Calculated properties

| Crystal | Symmetry | Case | Method | Remark | Energy of formation [eV per atom] | measured |
|---|---|---|---|---|---|---|
| Mo2CrN3 | R32 | - | PET-OMat-S (machine-learned potential) | - | -0.49 | - |
| ordered Hg0.5Zn0.5Se | P3m1, #156 | - | DFT (r2SCAN) | - | -0.51 | - |
| InBi | P4/nmm, #129 | - | PET-OMat-S (machine-learned potential) | - | 0.02 | - |
| Mg2Cd4SSe5 | P3m1, #156 | - | DFT-PBEsol | doubtful: it includes the strain energy of another functional's geometry | -0.78 | - |
| Sn3Ge4C | P-43m, #215 | - | PET-MAD-S 1.6 (machine-learned potential) | - | 0.40 | - |
| CaCu2O3 | Pmmn | - | optB88-vdW | - | -1.62 | - |
| ordered Si0.5Ge0.5C | P31m, #157 | - | revPBE | doubtful: it includes the strain energy of another functional's geometry | 0.31 | - |
| InGa3Al2P6 | C2, #5 | - | r2SCAN+D3(BJ)-ATM | doubtful: it includes the strain energy of another functional's geometry | -0.55 | - |
| Al2Ga4PN5 | P1, #1 | - | DFT (r2SCAN) | doubtful: it includes the strain energy of another functional's geometry | -0.72 | - |
| ordered GeS0.5Se0.5 | P21/m, #11 | nanosheet, 1 layer | DFT-PBE | doubtful: it includes the strain energy of another functional's geometry | -0.22 | - |
| HfZr2N3 | P-3m1 | - | optB86b-vdW | doubtful: it includes the strain energy of another functional's geometry | -1.99 | - |
| ordered Al0.25Ga0.75Te0.25Se0.25S0.5 | P1, #1 | - | DFT-PBEsol | - | -0.49 | - |
| ordered Hf0.5Zr0.5W2 | F-43m, #216 | - | DFT (r2SCAN) | doubtful: it includes the strain energy of another functional's geometry | -0.15 | - |
| GeSiN2O | P21, #4 | - | SevenNet-l3i5 (machine-learned potential) | - | -1.11 | - |
| spinel CdAl2O4 | - | - | SevenNet-0 (machine-learned potential) | - | -2.46 | formation enthalpy = -2.838 eV/atom (298 K, Kubaschewski's thermochemical tables) |
| HgIrO3 | Cmcm | - | DFT (LDA) | doubtful: it includes the strain energy of another functional's geometry | -0.74 | - |
| ordered WSe1.5S0.5 | Cm, #8 | - | PBE+D3(BJ) | - | -0.65 | - |
| KYOS | Pmm2 | - | DFT-PBE | - | -2.10 | - |
| WGe2 | I4/mmm, #139 | - | DFT (r2SCAN) | doubtful: it includes the strain energy of another functional's geometry | 0.11 | - |
| Zr3RhCu2 | Cmmm, #65 | - | DFT-PBEsol | - | -0.35 | - |
| vacancy-ordered double perovskite K2HfCl6 | - | - | DFT-PBE | - | -2.01 | formation enthalpy = -1957 kJ/mol, or -2.254 eV/atom (298 K) |
| Sn2AsBr | Pmn21, #31 | nanosheet, 1 layer | rev-vdW-DF2 | - | -0.36 | - |
| In4Ga4As4BiSb3 | R3m, #160 | - | DFT (LDA) | - | -0.15 | - |
| ordered KTa0.5Nb0.5O3 | P4/mmm, #123 | - | AM05 | - | -2.56 | - |